Calculated properties

Crystal & Space group & Theory & Remark & Result & expt. \\
\hline
Pb3WO6 & P21/c & HSE06 hybrid DFT & - & computed Eg^dir 2.69 eV & - \\
CuScS2 & P3m1, No. 156 & HSEsol & - & computed Eg^dir 2.68 eV; ρ_calc 4.03 g cm⁻³; decomposition energy ΔEd (compound minus competing phases) -26 meV atom⁻¹ & smallest direct gap = 2.3 eV (optical absorption) \\
AgBr2 & C2/m, No. 12 & HSEsol & - & computed Eg^dir 2.11 eV; ρ_calc 5.51 g cm⁻³; decomposition energy ΔEd (compound minus competing phases) 10 meV atom⁻¹ & - \\
CsCl & P-6m2, No. 187 & HSE06 hybrid DFT & - & computed Eg^dir 6.22 eV & CsCl (CsCl type, Pm-3m): band gap = 8.3 eV (mostly low-temperature values) \\
Na2Li3AuS3 & Cccm, No. 66 & r2SCAN meta-GGA & - & computed Eg^dir 2.88 eV & - \\
Ra2AuP & R-3m & HSE06 hybrid DFT & - & computed Eg^dir 1.04 eV & - \\
BaSm2PtO5 & P4/mbm, No. 127 & r2SCAN meta-GGA & 4f levels left out & computed Eg^dir 3.09 eV & - \\
Sr2PdO3 & Immm, No. 71 & HSE06 hybrid DFT & - & computed Eg^dir 2.29 eV & - \\
Na3Fe(PO4)2 & C2/c, No. 15 & r2SCAN+U & - & computed Eg^dir 2.72 eV & - \\
Cs5AuSn4 & P-1 & HSE06 hybrid DFT & - & computed Eg^dir 1.52 eV & - \\
Sb2OS2 & Pccn & HSE06 hybrid DFT & - & computed Eg^dir 2.55 eV & - \\
NaLi3Zn2O4 & C2 & HSE06 hybrid DFT & - & computed Eg^dir 3.89 eV & - \\
Cs2AuInBr6 & I4/mmm & HSE06 hybrid DFT & - & computed Eg^dir 1.70 eV & - \\
NaLu2TaO6 & R3, No. 146 & HSE06 hybrid DFT & - & computed Eg^dir 5.71 eV & - \\
SrV2O6 & C2/m & HSE06 hybrid DFT & - & computed Eg^dir 4.57 eV & - \\
Ba2LaFe3O9 & P-3m1 & r2SCAN meta-GGA & - & computed Eg^dir 0.42 eV & - \\
Na2FeF4 & Pbam, No. 55 & r2SCAN+U & - & computed Eg^dir 3.38 eV & - \\
LiBa2AgBi2 & P-6m2, No. 187 & HSE06 hybrid DFT & - & computed Eg^dir 0.34 eV; ρ_calc 6.68 g cm⁻³; decomposition energy ΔEd (compound minus competing phases) 0 meV atom⁻¹ & - \\
La4N2Te3 & Pnnm, No. 58 & HSE06 hybrid DFT & - & computed Eg^dir 1.26 eV; ρ_calc 5.94 g cm⁻³ & - \\
La(AsF6)F2 & C2/c, No. 15 & HSE06 hybrid DFT & - & computed Eg^dir 7.51 eV & - \\
CoV2O5F2 & C2/c & r2SCAN+U & - & computed Eg^dir 1.47 eV & - \\
Li7N2F & R-3m, No. 166 & HSE06 hybrid DFT & - & computed Eg^dir 1.94 eV; ρ_calc 1.55 g cm⁻³ & - \\
Cu2PdCl4 & C2, No. 5 & HSEsol & - & computed Eg^dir 1.47 eV; ρ_calc 3.93 g cm⁻³; decomposition energy ΔEd (compound minus competing phases) 61 meV atom⁻¹ & - \\
Ti5Sn2S12 & C2/m, No. 12 & HSE06 hybrid DFT & - & computed Eg^dir 0.95 eV & - \\
Pb2InTaO6 & Fm-3m & HSE06 hybrid DFT & - & computed Eg^dir 3.74 eV & - \\
Sr2NiN2 & I4/mmm, No. 139 & HSE06 hybrid DFT & - & computed Eg^dir 2.80 eV & - \\
KBF4 & Cmcm, No. 63 & r2SCAN0 & - & computed Eg^dir 11.55 eV; ρ_calc 2.25 g cm⁻³; decomposition energy ΔEd (compound minus competing phases) 19 meV atom⁻¹ & KBF4 (orthorhombic, Pnma): density = 2.498 g/cm³ \\
TiTcO4 & P21/c & r2SCAN+U & - & computed Eg^dir 1.33 eV & - \\
FeAsO4 & I41md & r2SCANh & - & computed Eg^dir 2.28 eV; ρ_calc 5.56 g cm⁻³ & FeAsO4 (monoclinic, P21/c): density = 4.32 g/cm³ (single crystal, specific gravity) \\
cubic LiZnSb & - & HSE06 hybrid DFT & - & computed Eg^dir 1.51 eV; ρ_calc 5.00 g cm⁻³; decomposition energy ΔEd (compound minus competing phases) -51 meV atom⁻¹ & LiZnSb (GaGeLi type, P63mc): density = 5.222 g/cm³ \\
Na3AsF6 & C2/m, No. 12 & r2SCAN meta-GGA & - & computed Eg^dir 5.52 eV & - \\
SnAs2O7 & P212121, No. 19 & r2SCANh & - & computed Eg^dir 3.81 eV; computed band gap with SOC 3.81 eV; ρ_calc 4.15 g cm⁻³; decomposition energy ΔEd (compound minus competing phases) 77 meV atom⁻¹ & - \\